As measured, unstrained WSe2 (P63/mmc) has a volume of 20.26 Å³/atom (diffraction).
Q: What does MACE-MPA-0+D3(BJ) (machine-learned potential) give for 2H-WSe2 in P63/mmc (+2% biaxial strain in the (0001) plane)?
A: The volume is 21.3 Å³ per atom.

Task: estimate the rev-vdW-DF2 result for PbSiCSn in P3m1 (at a pressure of 4.5 GPa).
Answer: volume 20.1 Å³ per atom

Task: estimate the DFT-PBEsol result for Al₂YLaO₆ in Imm2.
Answer: volume 10.5 Å³ per atom

Task: estimate the r2SCAN+D3(BJ) result for cubic diamond (C) (-1.5% axial strain along [110] at fixed cross-section).
Answer: energy relative to the unstrained cell 4.950 meV/atom and uniaxial stress, positive in tension -19.17 GPa